Compound  Symmetry  Case  Functional  Remark  Result  measured
zinc-blende BeS  F-43m  -0.75% uniaxial strain along [001]  PBEsol  -  average volume per atom 14.1 Å³ per atom  -
orthorhombic Fe4STe3  Pmm2, No. 25  +2% (100) biaxial strain, out-of-plane dimension fixed  PBEsol  doubtful  near-Fermi-level density of states (DOS, window half-width ≈ 0.2 eV) 0.774 states/eV per atom; electron spin polarization in an energy window around E_F -13.80 %; maximum local spin moment 2.004 μB; E(ε) − E(0) 2.249 meV atom⁻¹; average of the two in-plane principal stresses (tension taken as positive) 1.000 GPa  -
orthorhombic Mn2Ca3O7  Cmcm, No. 63  under biaxial strain of -3.6% in the (001) plane  MACE-MPA-0 (machine-learned potential)  -  average volume per atom 11.1 Å³ per atom  unstrained Mn2Ca3O7 (Cmcm): volume = 11.21 Å³/atom (diffraction)
trigonal AlGaNP  P3m1, No. 156  -  PBEsol  -  enthalpy of formation -0.54 eV per atom  -
tetragonal TaSi5Ge6  P-4m2, No. 115  P = 6 GPa  PBEsol  -  calculated bandgap 0.00 eV  -
monoclinic V2ZnO6  C2, No. 5  P = 15 GPa  PBEsol  -  density 4.975 g/cc; mean NN distance 1.725 angstrom; smallest first-neighbour distance of zinc 1.890 angstrom; longest Zn bond length in the first coordination shell 2.147 angstrom; volume change -26.16 %  V2ZnO6 (C2) at ambient pressure: density = 4350 kg/m³
trigonal ZnCdSrAs2  P3m1, No. 156  under biaxial strain of +2% in the (0001) plane  PBEsol  doubtful: the gap is so narrow that the bands may be crossed or inverted  calculated minimum direct energy gap 0.055 eV  -
In3GaSe3S  -  sheet, -1.2% biaxial strain in its plane  HSE06@PBE  doubtful  EA 3.98 eV  -
orthorhombic SnSi2  Imm2, No. 44  -  PBE  -  compression modulus 65 GPa  -
ferroelectric NbLiO3  -  +2.4% [11-20] uniaxial strain  SevenNet-0 (machine-learned potential)  -  average volume per atom 11.3 Å³ per atom  unstrained NbLiO3 (R3c): volume = 10.61 Å³/atom (293 K, diffraction)
rhombohedral Ba2OS  R-3m, No. 166  -  WC  -  average volume per atom 25.8 Å³ per atom  -
trigonal Al2Ti4CN  P-3m1, No. 164  under biaxial strain of -0.5% in the (0001) plane  PBEsol  -  average volume per atom 13.1 Å³ per atom  -
orthorhombic BaCl2  Pnma, No. 62  -  PET-OMAD-S+D3(BJ) (machine-learned potential)  -  compression modulus 37 GPa  bulk modulus = 47.2 GPa
hexagonal MnS  P63/mmc, No. 194  P = 6 GPa  WC  -  density of states at the Fermi level 0.110 states/eV per atom; maximum local spin moment 3.355 μB  MnS (α, Fm-3m) at ambient pressure: ordered moment = 5 μB (for Mn, 4.2 K)
trigonal Co8Ta3Ti  P3m1, No. 156  +1.5% [0001] uniaxial strain, lateral dimensions fixed  PBEsol  -  near-Fermi-level density of states (DOS, window half-width ≈ 0.4 eV) 1.448 states/eV per atom; E(ε) − E(0) 3.871 meV atom⁻¹; uniaxial stress σ (positive in tension) 6.709 GPa  -
C  -  sheet, -1.6% biaxial strain in its plane  r2SCAN  doubtful  electron work function 4.13 eV  -